Computed values

tetragonal FeCo₂Zn in P4/mmm, #123, (110) surface, 4.0 Å thick layer by DFT (PBE) → E_surf 1.8 J/m²
zinc-blende GaBi in F-43m, (110) surface, 8.9 Å film by DFT (PBEsol) → E_surf 0.4 J/m²
rhombohedral ordered Sc₀.₅Al₀.₅N in R-3m, #166 by DFT (LDA) → lattice parameter a 3.011 angstrom, c 14.59 angstrom, mass density 4.348 g/cm3, average nearest-neighbor distance ⟨d_NN⟩ 2.096 angstrom, minimum nearest-neighbour distance 2.068 angstrom
trigonal Ga₃As₂Sb in P3m1, #156, sulfur on the antimony site, 1 out of 4 by DFT (PBEsol) (remark: doubtful) → substitution energy -0.5 eV
trigonal ordered PtS₀.₅Se₁.₅ in P-3m1, #164, neutral platinum monovacancy (site 1 of 3), 36-site supercell by PBE+D3(BJ) → DOS within ~0.4 eV of E_F 0.305 states/eV per atom
orthorhombic MoPt₂Si₃ in Pmc2₁, #26 by DFT (PBEsol) → lattice parameter a 3.481 angstrom, length of lattice vector b 9.153 angstrom, c 5.477 angstrom; vs experiment: a = 3.484, b = 9.151, c = 5.482 Å (293 K, diffraction, on the paper's own axes)
trigonal TiSn₂Se₆ in P-3m1, #164 by PBE+D3(BJ) → lattice parameter a 3.744 angstrom, c 17.96 angstrom
GaAl2PAs2 in P3m1, neutral As vacancy (next to 1 Al and 3 Ga), 24-atom cell, from the pure elements by PET-OMat-S (machine-learned potential) → formation enthalpy 3.0 eV
orthorhombic B₃SbAs₂ in Imm2, #44, (010) surface, 10.5 Å thick layer by DFT (r2SCAN) → average nearest-neighbor distance ⟨d_NN⟩ 2.096 angstrom, extent of the slab's atomic coordinates along the surface normal 9.132 angstrom, minimum nearest-neighbour distance 2.068 angstrom
rhombohedral CoNiSi₄ in R-3m, #166, neutral nickel-on-cobalt antisite defect, 24-site supercell by DFT (PBE) (remark: doubtful: the average over energy may be far from the value at the Fermi level itself, and can even change the other way) → DOS within ~0.4 eV of E_F 0.180 states/eV per atom
orthorhombic ordered Zr₁.₅Ti₀.₅N in Amm2, #38, (010) surface, 11.5 Å thick layer by DFT (r2SCAN) → WF 3.3 eV
monoclinic ZrSnSe₄ in P2/m, #10, 2D sheet, 1 monolayer by vdW-DF-cx → WF 5.9 eV